zinc-blende InP (space group F-43m), (110) surface, 4.2 Å film | PBEsol | ionisation energy 5.39 eV; vs experimental value: ionisation energy 5.85 eV ((110) face, photoemission)